{"compound": "wurtzite BP", "space_group": "P63mc", "system": "-0.8% uniaxial strain along [11-20]", "method": "DFT (LDA)", "calculated smallest direct gap [eV]": 2.647, "observed": "BP (F-43m): smallest direct gap 4.25 eV (film, photo- and electroreflectance)"}